Compound  Space group  Case  Functional  Result  experimental value
ScTiTaO<sub>6</sub>  P4<sub>2</sub>nm  -  MACE-MPA-0+D3(BJ) (machine-learned potential)  lowest zone-center optical phonon frequency (negative if imaginary) 38.91 1/cm  -
CdAlS2Cl  P2/m  -  r²SCAN  mean Al-site bond distance (CN = 4) 2.308 Å  -
Ba<sub>2</sub>ZrPbO<sub>6</sub>  P4/mmm  at the lattice parameters of Ba<sub>2</sub>TiPbO<sub>6</sub>  PW91  calculated minimum direct band gap 1.295 eV  -
ZrRuN2  R-3m  -  BLYP  lowest zone-center optical phonon frequency (negative if imaginary) -56.10 1/cm  -
L12 LuAl<sub>3</sub>  -  at the lattice parameters of LuGa<sub>3</sub>  r²SCAN  K<sub>0</sub> 87 GPa  -
Ge2SSe3  P3m1  -  PBE+D3(BJ)  density of states within about 0.2 eV of the Fermi energy 0.216 states/eV per atom  -
MgZn3Te4  I-42m  +1.6% uniaxial strain along [110]  PBE+D3(BJ)  calculated minimum direct band gap 1.459 eV  unstrained MgZn3Te4 (alloy, F-43m): band gap = 2.4 eV (UV-vis-NIR transmittance)
Co<sub>5</sub>Pd<sub>3</sub>  Pm  -  GGA-PBEsol  unit-cell parameter a 4.502 Å; length of lattice vector b 2.601 Å; length of lattice vector c 8.300 Å; crystal density 10.49 g/cc; ⟨d<sub>NN</sub>⟩ 2.464 Å; angle β between the conventional lattice vectors a and c 90.25 degrees  -
TaNbN2  Cm  -  MACE-MPA-0 (machine-learned potential)  V/N 12.7 Å3/atom  -
Sn<sub>2</sub>GeTe<sub>3</sub>  P-3m1  -  GGA-PBE  unit-cell parameter a 4.424 Å; length of lattice vector c 10.86 Å; crystal density 6.250 g/cc; ⟨d<sub>NN</sub>⟩ 3.108 Å  -
rubidium scandium tantalum oxide RbScTa2O6  I-42m  -  GGA-PBE  V/N 12.6 Å3/atom  -
rock-salt TaC  Fm-3m  -  r²SCAN  density of states within about 0.2 eV of the Fermi energy 0.309 states/eV per atom; ⟨v<sub>F</sub>⟩ 9.842 10⁵ m/s  -
CuHfN<sub>2</sub>  P3m1  -4.5% axial strain in the [0001] direction  GGA-PBE  strain averaged over the two transverse directions 1.149 %  -
Sn5GeSi4  Imm2  -  LDA  unit-cell parameter a 4.221 Å; length of lattice vector b 20.98 Å; length of lattice vector c 5.959 Å; crystal density 4.899 g/cc; ⟨d<sub>NN</sub>⟩ 2.520 Å  -
Fe2CoNi  Pmmm  +3% biaxial strain in the (100) plane  MACE-MPA-0 (machine-learned potential)  strain energy 17.31 meV atom⁻¹; ⟨σ<sub>∥</sub>⟩ (tension positive) 8.147 GPa  -
Ga<sub>2</sub>Al<sub>3</sub>Sb<sub>5</sub>  C2  -  PET-OMat-S (machine-learned potential)  V/N 30.2 Å3/atom  -